Calculated properties

DFT-PBEsol gives AuIn3As2Te2 [P-4m2] (at 8 GPa) (remark: without LO-TO splitting) a highest Γ-point phonon frequency of 248 cm^-1.
DFT (r2SCAN) predicts that CsWBr<sub>6</sub> (cesium hexabromotungstate(V)) [R-3m] (remark: without LO-TO splitting) has a highest Γ-point phonon frequency of 231 cm^-1.
hybrid DFT (HSE06) gives L10 AuCu [P4/mmm] (uniaxial [110] strain of -1%) (remark: without LO-TO splitting) a highest Γ-point phonon frequency of 187 cm^-1.
PBEsol+D3(BJ) predicts that Rb2Li2ZnCdSe4 [C222] (remark: without LO-TO splitting) has a highest Γ-point phonon frequency of 416 cm^-1.
DFT (r2SCAN) predicts that HfTiCN [R3m] (at 7.5 GPa) (remark: without LO-TO splitting) has a highest Γ-point phonon frequency of 708 cm^-1.
DFT-PBEsol gives Pb<sub>5</sub>S<sub>2</sub>Te<sub>3</sub> [C2/m] (remark: doubtful: it relaxed to a cell whose proportions differ from the given one's by over 8%; without LO-TO splitting) a highest Γ-point phonon frequency of 204 cm^-1.
PET-OMAD-S (machine-learned potential) predicts that BaP [C2/m] (remark: without LO-TO splitting) has a highest Γ-point phonon frequency of 412 cm^-1.
optB88-vdW predicts that TaTe4 [P4/mcc] (+1.6% uniaxial strain along [001]) (remark: without LO-TO splitting) has a highest Γ-point phonon frequency of 169 cm^-1.
DFT-PBEsol predicts that Hf<sub>2</sub>GaP [P6<sub>3</sub>/mmc] (remark: without LO-TO splitting) has a highest Γ-point phonon frequency of 401 cm^-1.
DFT (r2SCAN) gives Cs<sub>2</sub>RbRhCl<sub>6</sub> [Fm-3m] (remark: without LO-TO splitting) a highest Γ-point phonon frequency of 323 cm^-1.
hybrid DFT (HSE06) gives BaRh<sub>2</sub>Sn [R-3m] (remark: without LO-TO splitting) a highest Γ-point phonon frequency of 209 cm^-1.
DFT-PBEsol predicts that GaGeO<sub>3</sub> [P-31m] (remark: without LO-TO splitting) has a highest Γ-point phonon frequency of 765 cm^-1.
SevenNet-0 (machine-learned potential) predicts that TaVMo<sub>2</sub> [C2/m] (remark: without LO-TO splitting) has a highest Γ-point phonon frequency of 211 cm^-1.
GFN1-xTB (tight binding) predicts that In<sub>2</sub>Ga<sub>3</sub>BP<sub>6</sub> [Pmm2] (remark: without LO-TO splitting) has a highest Γ-point phonon frequency of 565 cm^-1.
DFT-PBEsol gives In<sub>3</sub>GaAl<sub>2</sub>Sb<sub>6</sub> [Pmm2] (remark: without LO-TO splitting) a highest Γ-point phonon frequency of 302 cm^-1.
hybrid DFT (HSE06) gives TiMnRu2 [P4/mmm] (remark: without LO-TO splitting) a highest Γ-point phonon frequency of 287 cm^-1.
r²SCAN+D3(BJ) gives AuCdI<sub>3</sub> [C2/m] (remark: without LO-TO splitting) a highest Γ-point phonon frequency of 143 cm^-1.
DFT (r2SCAN) gives Mg<sub>3</sub>CdZn<sub>2</sub>O<sub>6</sub> [P3m1] (remark: without LO-TO splitting) a highest Γ-point phonon frequency of 650 cm^-1.
rVV10 predicts that Nb<sub>2</sub>Se<sub>3</sub>Te [P-6m2] (remark: without LO-TO splitting) has a highest Γ-point phonon frequency of 272 cm^-1.
rVV10 predicts that NbMoS<sub>3</sub>Se [P3m1] (uniaxial strain ∥ [11-20]: +1.5%, transverse dimensions constant) (remark: without LO-TO splitting) has a highest Γ-point phonon frequency of 393 cm^-1.
DFT (r2SCAN) gives Mg3V2O8 [Cmce] (+3.6% uniaxial strain along [001], other dimensions held) (remark: without LO-TO splitting) a highest Γ-point phonon frequency of 913 cm^-1.
DFT-PBEsol predicts that NaYSe<sub>2</sub> [R-3m] (remark: without LO-TO splitting) has a highest Γ-point phonon frequency of 218 cm^-1.
PBE0 predicts that Cd<sub>2</sub>Zn<sub>3</sub>S<sub>4</sub>Se [I-4m2] (remark: without LO-TO splitting) has a highest Γ-point phonon frequency of 320 cm^-1.
PET-OMat-S (machine-learned potential) gives Sc<sub>2</sub>Co<sub>3</sub>Ga [R-3m] (uniaxial [1-100] strain of +0.5%) (remark: without LO-TO splitting) a highest Γ-point phonon frequency of 333 cm^-1.
r²SCAN+D3(BJ)-ATM predicts that LiTaSe<sub>3</sub> [R3c] (remark: without LO-TO splitting) has a highest Γ-point phonon frequency of 310 cm^-1.
DFT (r2SCAN) gives C [Fd-3m] (+1.2% biaxial strain in the (110) plane) (remark: without LO-TO splitting) a highest Γ-point phonon frequency of 1314 cm^-1. When unstrained C (diamond, Fd-3m) is measured, the highest zone-centre phonon is 1331 cm⁻¹ (Raman).
DFT-PBEsol predicts that Ag<sub>2</sub>AuAsSe<sub>4</sub> [I-4] (remark: without LO-TO splitting) has a highest Γ-point phonon frequency of 227 cm^-1.
DFT-PBEsol gives Ta<sub>4</sub>ZnC<sub>2</sub>S [P-6m2] (remark: without LO-TO splitting) a highest Γ-point phonon frequency of 691 cm^-1.
DFT (r2SCAN) predicts that ZrTi<sub>2</sub>O<sub>6</sub> [Cm] (at 2.5 GPa) (remark: without LO-TO splitting) has a highest Γ-point phonon frequency of 817 cm^-1.
DFT-PBEsol gives MgZnCd5Te7 [Cm] (remark: without LO-TO splitting) a highest Γ-point phonon frequency of 253 cm^-1.
DFT (r2SCAN) predicts that VRuCoSi3 [R3m] (at 3 GPa) (remark: without LO-TO splitting) has a highest Γ-point phonon frequency of 390 cm^-1.
rVV10 predicts that 2H-VS2 [P63/mmc] (remark: without LO-TO splitting) has a highest Γ-point phonon frequency of 404 cm^-1. Experiment gives VS2 (P-3m1) a highest zone-centre phonon of 390 cm⁻¹ (powder, 5 K, far-infrared absorption in a CsI pellet).